crystal	space group	case	experimental value	functional	result
calcium magnesium silicide CaMgSi	Pnma	-	-	PBE	magnetic moment 0.00 μB/atom
potassium gold sulfide KAu₅S₄	I4/m	-	-	HSE06	volume 29.1 Å³/atom
CsCl-type SbTh	-	-	-	PBE	magnetic moment 0.00 μB/atom
BMnO₄Sr	Pnma	-	-	r2SCAN+U+rVV10	formation energy -2.73 eV/atom
PS₂SeSn	Pc	-	-	HSE06	computed band gap 2.39 eV
niobium iodide NbI₅	I4	-	NbI5 (monoclinic, P21/c): density 5.29 g/cm³ (single crystal)	r2SCAN+rVV10	density 4.85 g/cm³; cohesive energy 2.82 eV/atom
Ruddlesden-Popper Ba₂O₄Pb	-	compare: elements	band gap 1.45 eV (powder, diffuse reflectance)	PBEsol	band gap in PBEsol 1.42 eV
strontium aluminum tin hydride SrAlSnH	P4/nmm	-	-	r2SCAN	density 4.40 g/cm³; energy above competing phases 67 meV/atom; cohesive energy 3.22 eV/atom; states at Fermi level 0.17 per eV per atom